Computed values

At the MACE-MPA-0 (machine-learned potential) level, Pb2ZrSiO6 in P4mm shows a lowest zone-center optical phonon frequency (negative if imaginary) of -420.4 1/cm. According to HSEsol, rhombohedral Li8HfO6 in R-3 has a computed direct band gap of 7.386 eV. At the PBEsol level, tetragonal MoPdGe in P4/nmm shows an enthalpy of formation of -0.13 eV/atom. At the PBE level, tetragonal CsO2 shows an electronic density of states near the Fermi level (within about 0.2 eV) of 2.241 states/eV per atom and a ⟨v_F⟩ of 0.839 10⁵ m/s. According to LDA, LuBiSc2O6 in P4/mmm (on the lattice of LuBiAl2O6) has an average distance from each atom to its closest neighbor of 1.976 Å and a mean distance d_avg of the 6 nearest atoms from the Sc site of 1.839 Å. According to PBE, tetragonal ordered RbCl0.8I0.2 in P4/mmm has a ρ of 2.912 g/cm3, an average distance from each atom to its closest neighbor of 3.397 Å, a unit-cell parameter a of 9.703 Å, a c of 4.216 Å and an average distance from the Rb site to its first coordination shell of 3.505 Å. At the PET-MAD-S 1.6 (machine-learned potential) level, orthorhombic ordered W0.75Mo0.25O3 in Pmm2 (+0.75% biaxial strain in the (001) plane) shows a strain energy per atom of 1.834 meV per atom and an average in-plane stress (σ_xx + σ_yy)/2 (tensile > 0) of 2.795 GPa. According to PBE, tetragonal PbSnCdS3 in I4mm has an electronic density of states near the Fermi level (within about 0.2 eV) of 0.042 states/eV per atom. According to WC, trigonal Nb5Mn5Si6 in P31m has an electronic density of states near the Fermi level (within about 0.4 eV) of 0.813 states/eV per atom, a degree of spin polarisation around E_F of -7.25 % and a largest single-site spin moment (m_max) of 2.593 Bohr magnetons. According to PBEsol, smithsonite (ZnCO3) (at 5 GPa) has a unit-cell parameter a of 4.631 Å, a c of 14.56 Å, a ρ of 4.620 g/cm3 and an average distance from each atom to its closest neighbor of 1.447 Å. In experiments on ZnCO3 (calcite type (smithsonite), R-3c) at ambient pressure, a = 4.653, c = 15.025 Å (299 K, X-ray diffraction). In experiments on ZnCO3 (smithsonite, R-3c) at ambient pressure, the density is 4.35 g/cm³ (approximate value, gem material). According to PET-MAD-S 1.6+D3(BJ) (machine-learned potential), tetragonal Na4SrSe2F2 in P4/mmm has a lowest zone-center optical phonon frequency (negative if imaginary) of -26.19 1/cm. According to PBE, Ta3NbO10 in Pmm2 (+1% biaxial strain in the (001) plane) has a conduction-band effective mass of 0.59 m₀. At the GFN1-xTB (tight binding) level, Si3C in P3m1 (at 1.5 GPa) shows a V/N of 16.1 Å³/atom. According to r²SCAN, cubic Li2AgSn in F-43m has a V/N of 17.6 Å³/atom. Experiment gives it a volume of 17.58 Å³/atom (diffraction). At the SevenNet-0 (machine-learned potential) level, cubic Ni3ZnB in Pm-3m shows a V/N of 11.2 Å³/atom. At the LDA level, hexagonal SrNi5 in P6/mmm (on the lattice of LaNi5) shows a magnetic moment of 0.00 μ_B/atom. At the MACE-MPA-0+D3(BJ) (machine-learned potential) level, tetragonal Gd2O2Se in I4/mmm (remark: without LO-TO splitting) shows a maximum zone-center phonon frequency (no LO-TO splitting) of 512 1/cm. At the AM05 level, β-Ti (remark: doubtful: the cell is unstable against strain in DFT) shows an elastic constant C11 of 106.2 GPa, an elastic constant C12 of 120.8 GPa and an elastic constant C44 of 44.84 GPa. At the LDA level, monoclinic GeSi2N4 in Pm (-3.6% biaxial strain in the (100) plane, other dimensions held) shows a computed direct band gap of 4.288 eV. At the PBE level, CdZnSn2O6 in R3 shows a conduction-band effective mass of 0.17 m₀. At the PBEsol level, Ni shows an electronic density of states near the Fermi level (within about 0.2 eV) of 1.608 states/eV per atom, a ⟨v_F⟩ of 2.961 10⁵ m/s, a degree of spin polarisation around E_F of -79.13 %, an arithmetic mean of the Voigt and Reuss shear moduli of 110.1 GPa, a VRH Young's modulus of 285.8 GPa and an elastic constant C11 of 325.8 GPa. As measured, it has a shear modulus of 76 GPa (fcc), a Young's modulus of 214 GPa (cold drawn) and a C11 of 250 GPa (298 K). At the PET-OMat-S (machine-learned potential) level, tetragonal Ag2PbSnSe4 in I-4 shows an enthalpy of formation of -0.28 eV/atom. At the r²SCAN level, Bi3N5 in Imm2 shows an electronic density of states near the Fermi level (within about 0.2 eV) of 0.321 states/eV per atom. At the r²SCAN level, Sn2TiTaO6 in Pmm2 (+1% biaxial strain in the (001) plane) shows a unit-cell parameter a of 4.015 Å, a lattice parameter b of 8.104 Å, a c of 4.044 Å, a ρ of 7.095 g/cm3, an average distance from each atom to its closest neighbor of 2.003 Å and a shortest Ta–neighbor distance in the first coordination shell of 1.873 Å.